First-principles data

## LiAgCl2 (R-3m)
SevenNet-0 (machine-learned potential) results
remark: without LO-TO splitting
ω_max(Γ): 304 cm-1

## TaMo3N4 (C2/m)
PET-OMAD-S (machine-learned potential) results
remark: without LO-TO splitting
ω_max(Γ): 622 cm-1

## PtPd2NiSi4 (Pm)
PET-OMat-S (machine-learned potential) results
remark: without LO-TO splitting
ω_max(Γ): 405 cm-1

## β-Si3N4 (P63/m), -1% uniaxial strain along [1-100]
GFN1-xTB (tight binding) results
remark: without LO-TO splitting
ω_max(Γ): 855 cm-1
measured: unstrained Si3N4 (beta, P63/m): highest zone-centre phonon = 1045 cm⁻¹ (ceramic, 300 K, micro-Raman)

## GeSi3 (R3m), -1% biaxial strain in the (0001) plane
r2SCAN meta-GGA results
remark: without LO-TO splitting
ω_max(Γ): 510 cm-1
measured: Si0.75Ge0.25 (diamond-type random alloy, Fd-3m): highest zone-centre phonon = 502 cm⁻¹ (film, 300 K, Raman scattering)

## CsLiNb2O6 (P4/mmm)
MACE-MPA-0 (machine-learned potential) results
remark: without LO-TO splitting
ω_max(Γ): 793 cm-1

## rhombohedral KNbO3 (R3m)
SevenNet-0 (machine-learned potential) results
remark: without LO-TO splitting
ω_max(Γ): 573 cm-1
measured: highest zone-centre phonon = 600 cm⁻¹ (A1(TO) frequency)

## CsSnI2Br perovskite (P4/mmm), +1.5% uniaxial strain along [100]
DFT (PBEsol) results
remark: without LO-TO splitting
ω_max(Γ): 49 cm-1

## SnSi2O6 (C2), +3% uniaxial strain along [100], other dimensions held
PET-MAD-S 1.6 (machine-learned potential) results
remark: without LO-TO splitting
ω_max(Γ): 1069 cm-1

## MoCr2Sn6 (C222)
PET-OMat-S (machine-learned potential) results
remark: not the ground state; without LO-TO splitting
ω_max(Γ): 176 cm-1

## InBSb2 (P-4m2)
DFT (PBE) results
remark: without LO-TO splitting
ω_max(Γ): 471 cm-1

## PdSn (P6_3/mmc)
PET-OMAD-S (machine-learned potential) results
remark: without LO-TO splitting
ω_max(Γ): 218 cm-1